Sc3Sb5Te12, 2D sheet by RPBE (remark: doubtful: it includes the strain energy of another functional's geometry) → formation enthalpy -0.54 eV/atom
h-Al2Ti by r2SCAN meta-GGA (remark: doubtful: it includes the strain energy of another functional's geometry) → formation enthalpy -0.47 eV/atom
CsVAs2Te7 (C2) by DFT (PBE) → formation enthalpy -0.17 eV/atom
PtTe (R-3m, No. 166), 2D sheet, 1 monolayer by r2SCAN meta-GGA (remark: doubtful: it includes the strain energy of another functional's geometry) → formation enthalpy -0.33 eV/atom
Cu2AgWTi (I4mm, No. 107) by DFT (PBEsol) → formation enthalpy 0.20 eV/atom
CaB6 (Pm-3m, No. 221) by DFT (PBE) → formation enthalpy -0.41 eV/atom [experimental value: formation enthalpy -28.6 kcal/mol (298 K)]
SrHfO3 (Imma) by DFT (PBEsol) (remark: doubtful: it includes the strain energy of another functional's geometry) → formation enthalpy -3.50 eV/atom [experimental value: SrHfO3 (Pnma): formation enthalpy -1784 kJ/mol, or -3.697 eV/atom (298 K, Kubaschewski's thermochemical tables)]
tetradymite-type Sb2SeTe2 (R-3m, No. 166) by DFT-LDA (remark: doubtful: it includes the strain energy of another functional's geometry) → formation enthalpy -0.18 eV/atom
HfSeTe (P3m1, No. 156) by DFT-LDA (remark: doubtful: it includes the strain energy of another functional's geometry) → formation enthalpy -1.07 eV/atom
monoclinic As2Se3, 2D sheet, 1 monolayer by PBE+D3(BJ) → formation enthalpy 0.05 eV/atom
Ta3W2VC6 (P-6, No. 174) by PET-OMAD-S (machine-learned potential) → formation enthalpy -0.04 eV/atom
rock salt SrO (Fm-3m, No. 225) by DFT (PBE) → formation enthalpy -2.74 eV/atom [experimental value: formation enthalpy -592.3 kJ/mol, or -3.069 eV/atom (298 K)]